rock-salt aluminum nitride(001) surface, 10.1 Å thin film
functional: r2SCAN
ionization energy: 4.92 eV
expt.: AlN (P63mc): ionisation energy = 9.5 eV (air-exposed epitaxial film, unchanged after sputter and anneal, synchrotron ARUPS)

ilmenite-type silver bismuthate
functional: PW91
volume: 15.4 Å³/atom
expt.: volume = 14.81 Å³/atom (diffraction)